{"formula": "gallium aluminum oxide (GaAlO₃)", "sg": "R3̄", "case": "(0001) face, 17.9 Å thin film", "xc": "DFT-PBE", "calculated minimum direct band gap [eV]": 3.568, "measured": "GaAlO3 (alloy, R-3c): band gap = 6.45 eV (film, XPS energy-loss onset)"}
{"formula": "indium scandium zinc oxide (InScZnO₄)", "sg": "R3m", "xc": "DFT-PBEsol", "V/N [Å3/atom]": 12.6}
{"formula": "GaInNAs", "case": "(112̄0) slab, roughly 7 angstroms thick, using the ordered phase's crystallographic axes, outermost arsenic atoms replaced by phosphorus", "xc": "DFT-PBEsol", "mean distance to the closest neighbouring atom [angstrom]": 2.147, "height difference Δz between the highest and lowest atoms [angstrom]": 6.589, "d_NN between a substituted site and the rest of the film [angstrom]": 2.497}
{"formula": "Ru-Rh-Co-Al compound Ru₂RhCoAl₄", "sg": "Cmmm", "xc": "DFT-PBEsol", "lattice constant a [angstrom]": 5.880, "lattice parameter b [angstrom]": 11.77, "unit cell dimension c [angstrom]": 2.944, "volumetric mass density [g cm⁻³]": 7.693, "mean distance to the closest neighbouring atom [angstrom]": 2.528, "average nearest-neighbor distance around Co (CN = 14) [angstrom]": 2.700}
{"formula": "magnesium zinc oxide (MgZn₅O₆)", "sg": "P31m", "xc": "DFT-PBE", "E_f [eV atom⁻¹]": -1.65}
{"formula": "ordered In₀.₂Ga₀.₆Al₀.₂P", "sg": "R3m", "case": "(112̄0) face, 7.8 Å thin film", "xc": "DFT-r2SCAN", "surface energy per unit area [J/m2]": 0.83}
{"formula": "tantalum(IV) telluride (TaTe₂)", "sg": "P6₃mc", "case": "2D slab, 1-layer-thick film", "xc": "PBE+D3(BJ)", "work function [eV]": 4.85}
{"formula": "Co-Pt-Ni compound CoPtNi", "sg": "P3m1", "xc": "DFT-r2SCAN", "mean density of states in a window of roughly ±0.4 eV centred on E_F [states/eV per atom]": 1.017, "spin polarization near the Fermi level [%]": -67.50, "maximum site-projected spin moment [μB]": 2.103}
{"formula": "PtSTe", "sg": "P3m1", "xc": "SCAN", "mean density of states in a window of roughly ±0.4 eV centred on E_F [states/eV per atom]": 0.221}
{"formula": "ordered Sc₀.₅Al₀.₅N", "sg": "Cm", "xc": "DFT-r2SCAN", "minimum nearest-neighbour distance [angstrom]": 1.857}
{"formula": "PbBaN₂C₂S₂Cl₂", "sg": "Pm", "xc": "DFT (LDA)", "remark": "doubtful", "harmonic mean of the directional hole effective masses [m0]": 0.950}
{"formula": "TaSi₃C₄", "sg": "P3m1", "case": "N atom occupying a C lattice site (NC) (site 2 of 8), 4.17% N doping", "xc": "GFN1-xTB (tight binding)", "remark": "doubtful: the average over energy may be far from the value at the Fermi level itself, and can even change the other way", "mean density of states in a window of roughly ±0.4 eV centred on E_F [states/eV per atom]": 0.295}
{"formula": "cadmium titanium tin oxide (Cd₂TiSnO₆)", "sg": "R3", "xc": "SevenNet-l3i5 (machine-learned potential)", "E_f [eV atom⁻¹]": -1.82}
{"formula": "w-BN", "sg": "P63mc", "case": "Zn substituting for B, 1 in 24", "xc": "WC", "remark": "doubtful", "M_tot per cell [μB]": 0.333, "maximum site-projected spin moment [μB]": 0.029}
{"formula": "ordered PbS₀.₈Se₀.₂", "sg": "I4/mmm", "case": "(110) face, 5.9 Å thin film", "xc": "DFT (LDA)", "remark": "doubtful", "surface energy per unit area [J/m2]": 0.23}
{"formula": "Al₃Mo₃SiGe₂", "sg": "C2", "xc": "DFT-r2SCAN", "E_f [eV atom⁻¹]": -0.31}
{"formula": "lithium metatantalate (LiTaO₃)", "sg": "Cmcm", "case": "(010) face, 7.5 Å thin film", "xc": "DFT-PBEsol", "surface energy per unit area [J/m2]": 3.15}
{"formula": "SnPb₄SeTe₄", "sg": "R3m", "case": "(112̄0) face, 4.6 Å thin film", "xc": "DFT-PBE", "VBM depth below vacuum [eV]": 4.76}
{"formula": "MgPt2Al", "sg": "P21", "case": "(001) surface, 14.9 Å film", "xc": "r2SCAN+rVV10", "remark": "doubtful", "mean density of states in a window of roughly ±0.2 eV centred on E_F [states/eV per atom]": 0.314}
{"formula": "barium strontium tin oxide (Ba₂SrSn₃O₉)", "sg": "P3̄m1", "xc": "MACE-MPA-0 (machine-learned potential)", "Hill shear modulus [GPa]": 83.12, "polycrystalline Young's modulus (Hill) [GPa]": 206.8, "maximum zone-centre vibrational frequency of the computational cell [1/cm]": 710.3, "enthalpy of mixing ΔH_mix from the Pm3̄m end members BaSnO₃ and SrSnO₃ [meV per atom]": 1.737, "ν_H": 0.244, "longitudinal wave velocity of the polycrystalline aggregate [km s⁻¹]": 6.083}
{"formula": "sodium aluminum oxide (Na₇Al₃O₈)", "sg": "P1̄", "xc": "HSE06+D3(BJ)", "calculated largest energy gap near the Fermi level [eV]": 4.525, "calculated energy separation between the highest filled and lowest empty states [eV]": 4.525}
{"formula": "aluminium nitride (AlN)", "case": "neutral N vacancy (VN) in a sheet, 32 atoms/cell", "xc": "DFT-r2SCAN", "electron affinity [eV]": 2.44}
{"formula": "In₃AsSb₂", "sg": "Imm2", "case": "(010) face, 13.8 Å thin film", "xc": "DFT-PBE", "electron affinity [eV]": 4.33}
{"formula": "zirconium ruthenium phosphide (ZrRuP)", "sg": "Pnma", "case": "(010) face, 3.9 Å thin film", "xc": "DFT-PBEsol", "mean density of states in a window of roughly ±0.2 eV centred on E_F [states/eV per atom]": 0.842}